DFT results

- LaRhAsO (P4/nmm), neutral missing As atom, 32-atom supercell, referenced to the pure elements: PBEsol ΔE_f 2.10 eV
- AgAlSnSe4 (I-4), Cl substituting for Se, 1 in 20: PBEsol net magnetic moment of the simulation cell (spin only) 0.999 Bohr magnetons, max. atomic spin moment m_s 0.184 Bohr magnetons
- Pt7Ga2Sn (I4/mmm): HSE06 (remark: doubtful: it includes the strain energy of another functional's geometry) E_f -0.58 eV per atom
- alpha-nickel(II) molybdate: MS1 max. atomic spin moment m_s 1.668 Bohr magnetons [observed: ordered moment 1.62 μB (for Ni, 1.5 K, neutron powder diffraction)]
- Ba3CaRu2O9 (P-3m1), Hf substituting for Ba (site 1 of 2), 1 in 6: PBEsol (remark: doubtful: the average over energy may be far from the value at the Fermi level itself, and can even change the other way) electronic density of states near the Fermi level (within about 0.4 eV) 0.636 states/eV per atom
- TeP2O6F2 (P-3), isolated sheet, number of layers: 1: rev-vdW-DF2 energy of cleavage 0.16 J/m2
- Ru2NiAl2 (110) (I4mm), d_slab = 4.2 Å: r²SCAN electronic density of states near the Fermi level (within about 0.2 eV) 0.790 states/eV per atom
- Sc3Ag2Ga4 (001) (C2/m), d_slab = 7.3 Å: HISS E_vac − E_F 4.33 eV
- Ba2La4As3N2 (101) (I4/mmm), d_slab = 9.5 Å: r²SCAN E_vac − E_F 2.23 eV
- ordered In0.75Al0.25P0.75As0.25 (R3m), Se replacing As (next to 4 In), substitution level 1/6: LDA (remark: doubtful: it includes the strain energy of another functional's geometry) substitution energy E_sub 0.19 eV
- Ti3Ta2NbRu6 (I4mm), neutral missing Ru atom (site 1 of 3), simulation box of 24 atoms: HSE06 electronic density of states near the Fermi level (within about 0.4 eV) 0.419 states/eV per atom
- TiMoTaC3 (C2/m), (010) surface, 13.9 Å film: MS-PBEl electronic density of states near the Fermi level (within about 0.2 eV) 0.479 states/eV per atom